First-principles data

| Compound | Space group | Method | Remark | Result | experimental value |
|---|---|---|---|---|---|
| Cs2Pb2O3 | R3m | DFT (r2SCAN) | - | formation energy -1.35 eV/atom | - |
| BaZnGeSe4 | I222 | DFT (r2SCAN) | - | net magnetic moment 0.00 μB/atom | - |
| CaPdAu2 | P4/mmm | DFT (r2SCAN) | - | theoretical band gap 0.00 eV | - |
| SbS2 | C2/m | DFT (r2SCAN) | without LO-TO splitting | highest zone-center phonon frequency 480 cm-1 | - |
| Ti4SnC3 | R-3m | DFT (r2SCAN) | - | volume 12.6 Å³/atom | - |
| Ba2TiO3(TeO3) | R3m | hybrid DFT (HSE06) | - | theoretical least direct gap 4.14 eV; density 5.94 g/cm³; energy above competing phases 114 meV/atom | - |
| Ta3VRu2 | Cmmm | r²SCAN+rVV10 | - | net magnetic moment 0.00 μB/atom | - |
| Pb2GeS3 | P21/m | r²SCAN+rVV10 | - | formation energy -0.51 eV/atom | - |
| SrZn2Ge2O7 | Cmcm | DFT (r2SCAN) | - | mean linear thermal expansion at 300 K in the full quasi-harmonic approximation by r2SCAN 1.4 10⁻⁶/K; share of the positive part of the expansion at 300 K that modes with a negative Grüneisen parameter cancel, by r2SCAN 67 %; thermal expansion along the least expanding axis at 300 K by r2SCAN -8.5 10⁻⁶/K | - |
| CsAgTe | P4/nmm | hybrid DFT (HSE06) | - | theoretical band gap 1.80 eV | - |
| HgIn | P-3m1 | r²SCAN+rVV10 | - | volume 25.0 Å³/atom | HgIn (R-3m): volume 24.12 Å³/atom (diffraction) |
| K2S5 | P2_12_12_1 | hybrid DFT (HSE06) | - | theoretical band gap 2.67 eV | - |
| AgBi(CO3)2 | R-3 | DFT (r2SCAN) | - | formation energy -1.23 eV/atom | - |
| ZnBe2Se3 | Imm2 | a calculation of effective masses (r²SCAN on HSE06's structure, without spin-orbit coupling) | - | mean hole mass in r2SCAN 0.52 mₑ; density-of-states mass of the electrons 0.47 mₑ; electron mass in the lightest direction 0.26 mₑ; electron mass in the heaviest direction 0.81 mₑ; electrons' distance to the next band at their edge 1.15 eV; density-of-states mass of the holes 0.94 mₑ | - |
| CuTe2I | P2_1/c | HSE06+D3 | - | theoretical band gap 1.58 eV | optical gap 1.2 eV (single crystal, 298 K, spectral reflectance) |
| CaAu2Ge2 | I4/mmm | DFT (r2SCAN) | - | formation energy -0.46 eV/atom | - |